Simulation summary

CsNaCaH4 (No. 107) by r2SCAN (remark: doubtful: it relaxed to a cell whose proportions differ from the given one's by over 8%; without LO-TO splitting) -> highest zone-center phonon frequency 1265 cm⁻¹
Pb3GeS3Se (No. 160) by PBEsol -> lowest optical phonon at the zone centre (negative if imaginary) -59.31 cm⁻¹
MgCdSn2As4 (No. 82) by r2SCAN -> volume 28.0 Å³ per atom
KTl2InF4 (No. 6) by PBEsol -> formation energy -1.91 eV per atom
SrAg2Te2 (P-3m1) by HSE06 -> lattice constant a 4.712 Å, lattice constant c 7.698 Å, density 6.265 g/cm³, mean distance to the nearest neighbour 2.978 Å
TiAs2O6F2 (No. 164) by optB86b-vdW (remark: doubtful) -> hole mass (harmonic mean over directions) 2.104 m_e
Na2CdZnF6 (No. 225) by PBEsol -> volume 14.5 Å³ per atom
ZrTa2NbSi2 (Cm) by LDA -> density of states within about 0.2 eV of the Fermi level 0.631 states/eV per atom
half-Heusler ScRhTe by HSE06 -> formation energy -1.37 eV per atom
CsTlGeCl5Br (No. 44) by mBEEF -> volume 31.5 Å³ per atom
SnSi3 (No. 63) by LAK -> density of states within about 0.2 eV of the Fermi level 0.087 states/eV per atom
Ba2LaRuO6 (No. 2) by vdW-DF-cx (remark: not the ground state) -> net magnetic moment 0.30 μB per atom
Al2Ga3P4Sb (R3m) by PBEsol -> volume 21.8 Å³ per atom
Ga2Al2As3Sb (No. 35), +3% axial strain in the [010] direction by HSE06 -> theoretical smallest direct gap 0.974 eV, energy relative to the unstrained cell 7.026 meV/atom, uniaxial stress, positive in tension 3.029 GPa
Sc3ZrCu2 (No. 123), +2.4% isotropic strain within the (001) plane by PBEsol (remark: without LO-TO splitting) -> highest zone-center phonon frequency 228 cm⁻¹
Ba2GeTe4 (P21/m) by r2SCAN-L -> formation energy -1.20 eV per atom
AlN (No. 216), +1% isotropic strain within the (001) plane by r2SCAN -> volume 10.5 Å³ per atom [lab value: unstrained AlN (P63mc): volume = 10.43 Å³/atom (diffraction)]
Mg5AsP7 (No. 8) by r2SCAN+D4 -> mean electron effective mass 0.27 electron masses
ZrSHCl (R3m), +1.2% uniaxial strain along [1-100] by LDA -> theoretical band gap 1.97 eV
Ag2NaIrH6 (No. 225) by r2SCAN -> hole mass (harmonic mean over directions) 1.002 m_e, highest zone-centre vibration of the computed cell 2323 cm⁻¹
LaNi4Ge (No. 65) by SG4 -> volume 14.3 Å³ per atom
Ag2HgSiSe4 (Pmn21), on the lattice of Ag2HgSiS4 by TASK -> theoretical smallest direct gap 1.310 eV
Zr5Co4Cu (P4/mmm) by r2SCAN -> density 7.800 g/cm³, mean distance to the nearest neighbour 2.743 Å, lattice constant a 3.194 Å, lattice constant c 15.76 Å, mean distance from the Zr site to its first shell of neighbours 2.839 Å
Sn2S3Se (P-1), -0.8% biaxial strain in the (100) plane by rVV10 (remark: without LO-TO splitting) -> highest zone-center phonon frequency 306 cm⁻¹